Compound; Symmetry; Case; Method; Remark; Result; measured
cubic intermetallic Hf7Ta; Im-3m; -; SevenNet-0 (machine-learned potential); -; E_form 0.06 eV atom⁻¹; -
Ti3SiO8; Immm; -; SCAN; doubtful: it includes the strain energy of another functional's geometry; mixing energy relative to TiO2 and SiO2 in the P42/mnm structure 48.17 meV per atom; -
rhombohedral strontium scandium oxide Sr3Sc4O9; R3; lead incorporated on the scandium sublattice (site 2 of 4), 1 in 8; r²SCAN+rVV10; doubtful: it includes the strain energy of another functional's geometry; substitution energy 7.69 eV; -
Mg2Cd2S3Te; R3m; neutral Cd vacancy (site 1 of 2), 32-atom cell; HSE06; doubtful: the moment doesn't fit the electron count, so bands are partly filled on this k-mesh; "calculated width of the largest electronic gap close to E_F 2.058 eV; calculated HOMO-LUMO energy gap ΔE_HL 0.000 eV; net magnetic moment of the simulation cell (spin only) 1 μB; maximum atom-resolved spin moment 0.174 μB"; -
orthorhombic intermetallic HfSc5Rh4In6; Amm2; -; PET-OMat-S (machine-learned potential); -; volume 20.1 Å³/atom; -
Ti4Nb4Ir; I4/mmm; -; r2SCAN; -; volume 16.9 Å³/atom; -
orthorhombic intermetallic Mo2RhNi; Pmmm; (1 1 0) surface plane, 8.8 Å film; r²SCAN+rVV10; -; N(E) within ~0.2 eV of E_F 0.933 states/eV per atom; -
PdSe2; Pa-3; (010) surface, 9.0 Å film; HSE12; doubtful: the k-mesh, or the interpolation on it, may be too coarse; workfunction 4.97 eV; PdSe2 (puckered pentagonal layered, Pbca): work function 4.88 eV (film, 20 layers, Kelvin probe force microscopy)
monoclinic AsBiIr2S2; P2_1; -; HSE06; -; E_form -0.54 eV atom⁻¹; -
trigonal GeO6PbTe; P312; (11-20) surface plane, 7.7 Å film; N12; -; electron affinity (EA) 4.53 eV; -
orthorhombic zirconium nickel silicide ZrNiSi; Pnma; neutral phosphorus interstitial defect, 24-atom cell, from the pure elements; LDA; doubtful: it includes the strain energy of another functional's geometry; defect formation energy 0.39 eV; -
tetragonal yttrium copper antimonide YCuSb2; P4/nmm; -; MACE-MPA-0 (machine-learned potential); -; E_form -0.62 eV atom⁻¹; -
monoclinic intermetallic MgNi6In5; C2/m; -; SevenNet-l3i5 (machine-learned potential); -; E_form -0.15 eV atom⁻¹; -
tetragonal intermetallic Ti3MnPd4; P4/mmm; -; PBEsol; -; N(E) within ~0.4 eV of E_F 0.692 states/eV per atom; -
orthorhombic In2SSe; Imm2; -; rVV10; -; lowest optical phonon frequency at Γ (imaginary shown as negative) 16.71 1/cm; -
rhombohedral intermetallic Ca4AuAg2In; R-3m; platinum incorporated on the gold sublattice, 1 in 4; r2SCAN; -; N(E) within ~0.4 eV of E_F 0.539 states/eV per atom; -
tetragonal zinc cadmium sulfide ZnCd4S5; I-4; -; mBJ; -; "strong-absorption edge at α = 10 × 10⁴ cm⁻¹ 4.089 eV; reflectivity R(λ = 589 nm) 14.26 %; refractive index n (λ = 589 nm) 2.214; Im(ñ) at 589 nm 0.000; refractive index n (λ = 193 nm) 2.858; Im(ñ) at 193 nm 1.000"; -
HfNiSi2; P4/nmm; -; r²SCAN+rVV10; -; N(E) within ~0.2 eV of E_F 0.552 states/eV per atom; -
MgMoN2; P63/mmc; Be substituting for Mg, 1 in 8; HSE06; -; "calculated width of the largest electronic gap close to E_F 1.153 eV; calculated HOMO-LUMO energy gap ΔE_HL 1.153 eV"; -
hexagonal intermetallic Pt3In2; P6_3/mmc; lutetium incorporated on the indium sublattice (site 1 of 3), 1 in 16; r2SCAN; -; "a-axis lattice constant 5.611 Å; length of lattice vector c 13.87 Å; average distance from the dopant site to its 6 nearest neighbors 2.766 Å; volumetric strain based on volume per atom 0.252 %"; -
Ta2PdS6; C2/m; In substituting for Pd, 1 in 5; BEEF-vdW; -; N(E) within ~0.4 eV of E_F 0.122 states/eV per atom; -
monoclinic intermetallic PtNiCu6; C2/m; (0 1 0) surface plane, 7.3 Å film; r2SCAN; -; workfunction 4.79 eV; -
rhombohedral titanium vanadium carbide TiVC; R3m; (11-20) surface plane, 4.5 Å film; PBEsol; -; E_surf 3.30 J m-2; -
orthorhombic intermetallic Co4PtNi; Pmm2; -; MACE-MPA-0 (machine-learned potential); -; bulk elastic modulus 207 GPa; -